DFT results

Formula & Space group & Functional & Remark & ΔHf [eV per atom] & observed \\
\hline
Ta₈Ru & I4/mmm, No. 139 & DFT-r2SCAN & - & -0.14 & - \\
SrIrNiSb₂ & P4/nmm, No. 129 & SevenNet-l3i5 (machine-learned potential) & - & -0.50 & - \\
hafnium germanate (HfGeO₄) & P2₁2₁2, No. 18 & DFT-HSE06 & - & -2.65 & - \\
CaIn₂Bi₂ & P6₃/mmc, No. 194 & DFT-r2SCAN & - & -0.43 & - \\
LuTlPo2 & R-3m & optB88-vdW & - & -0.79 & - \\
KAg₃ZrSe₄ & P-43m, No. 215 & DFT-HSE06 & - & -0.90 & - \\
Sr₃Al₂Sn₂ & Immm, No. 71 & PET-OMat-S (machine-learned potential) & - & -0.51 & - \\
PtCu₄ & I4/m, No. 87 & DFT-PBEsol & - & -0.09 & - \\
MgIn3Sn2 & Cmmm & DFT-PBEsol & - & -0.04 & - \\
WPd₂ & Immm, No. 71 & PET-OMat-S (machine-learned potential) & - & -0.09 & - \\
VPd & P4/nmm, No. 129 & optB86b-vdW & doubtful: it includes the strain energy of another functional's geometry & -0.18 & - \\
Pd₄Cu₃In₂ & C2/m, No. 12 & DFT (LDA) & doubtful: it includes the strain energy of another functional's geometry & -0.30 & - \\
Hf3ZrO8 & I-42m & MACE-MPA-0 (machine-learned potential) & - & -3.64 & - \\
YNiIn & P-62m, No. 189 & r2SCAN+rVV10 & - & -0.57 & - \\
ZrIBr₂ & Cmcm, No. 63 & rev-vdW-DF2 & - & -1.54 & - \\
Ru3CoNiAl5 & P4mm & BEEF-vdW & doubtful: it includes the strain energy of another functional's geometry & -0.66 & - \\
Cd2Zn2Hg2S5Te & P1 & DFT-PBEsol & - & -0.48 & - \\
VNi & P4/nmm & DFT-PBEsol & - & -0.18 & - \\
CaScSe₂ & P4/nmm, No. 129 & vdW-DF3-opt2 & doubtful: it includes the strain energy of another functional's geometry & -1.85 & - \\
GaB₂P₂Sb & P3m1, No. 156 & PET-MAD-S 1.6 (machine-learned potential) & - & -0.05 & - \\
Pt8TeSe7 & R3m & vdW-DF-cx & doubtful: it includes the strain energy of another functional's geometry & -0.15 & - \\
double perovskite barium calcium tungstate & Fm-3m, No. 225 & DFT-r2SCAN & - & -3.07 & - \\
Cu₄ZnCdSn₂S₈ & C2, No. 5 & DFT-HSE06 & - & -0.54 & - \\
LaTeSe₂O & P4/nmm, No. 129 & DFT-PBEsol & - & -1.61 & - \\
La₂AsTe & P4/mmm, No. 123 & DFT-PBEsol & - & -1.57 & - \\
MgAu5Al2 & Cmmm & DFT (LDA) & doubtful: it includes the strain energy of another functional's geometry & -0.37 & - \\
Mg₂Ag₃In & Cmmm, No. 65 & DFT-HSE06 & - & -0.19 & - \\
Ca₅PdAg₄ & P4/mmm, No. 123 & r2SCAN+D3(BJ) & doubtful: it includes the strain energy of another functional's geometry & -0.35 & - \\
Sc₄PAsBiSb & Imma, No. 74 & PET-OMat-S (machine-learned potential) & - & -1.06 & - \\
lithium aluminium hydride (LiAlH₄) & I4₁/a, No. 88 & PET-OMAD-S (machine-learned potential) & - & -0.16 & LiAlH4 (P21/c): formation enthalpy = -120 kJ/mol (298 K, thermochemical tables) \\
La₃O₈ & P-31m, No. 162 & TM & doubtful: it includes the strain energy of another functional's geometry & -1.50 & - \\
Ti₂WCo₃Ge₃ & Amm2, No. 38 & DFT (LDA) & doubtful: it includes the strain energy of another functional's geometry & -0.47 & - \\